B5Al2As3Sb4 in R3m, No. 160; PBEsol; calculated energy band gap: 0.00 eV
palmierite-type Sr3V2O8, uniaxially strained by -1.5% along [1-100]; HSE06; calculated energy band gap: 5.23 eV [experiment: unstrained Sr3V2O8 (R-3m): optical gap = 3.75 eV (powder, diffuse reflectance edge)]
Ag3CuSe2 in R32, No. 155, under biaxial strain of -1.5% in the (11-20) plane, other dimensions fixed; HSE06; calculated energy band gap: 0.47 eV
YTaGa in P4/nmm, No. 129; HSE06; calculated energy band gap: 0.00 eV